tetragonal Na3SbS4 (P-421c): calculated and measured properties

Volume: calculated: r²SCAN 23.33 Å³/atom; B3LYP 27.15 Å³/atom; HSE06 23.66 Å³/atom; r2SCAN+D4 22.87 Å³/atom; PBEsol 22.64 Å³/atom; optB88-vdW 23.16 Å³/atom; vdW-DF3-opt2 22.72 Å³/atom; PBE 24.12 Å³/atom; rVV10 23.28 Å³/atom; BLYP 28.05 Å³/atom; PBE0 23.6 Å³/atom; optB86b-vdW 22.86 Å³/atom; LAK 23.64 Å³/atom; PBE+D3 22.06 Å³/atom | expt.: 23.39 Å³/atom (diffraction)
Lattice constant c: calculated: HSE06 7.357 Å; BEEF-vdW 7.403 Å; revPBE+D3 7.042 Å; B3LYP 7.675 Å; LDA 7.073 Å; HSEsol 7.233 Å; PBE 7.375 Å; r²SCAN 7.34 Å; PBEsol 7.208 Å; PBE0 7.34 Å; r2SCAN+D4 7.292 Å; vdW-DF2 7.551 Å; PBE+D3 7.137 Å; HSE06+D3 7.077 Å | expt.: 7.295 Å (tetragonal, synchrotron powder XRD)
Lattice constant a: calculated: RPBE 7.406 Å; vdW-DF3-opt2 7.087 Å; optB86b-vdW 7.104 Å; HSE06+D3 6.946 Å; PBE+D3 7.033 Å; PBE 7.213 Å; AM05 7.181 Å; LDA 6.95 Å; HSE06 7.173 Å; PBEsol 7.089 Å; PBE0 7.172 Å; MS2 7.122 Å; r²SCAN 7.133 Å; rev-vdW-DF2 7.119 Å | expt.: 7.167 Å (298 K, powder XRD); 7.165 Å (diffraction)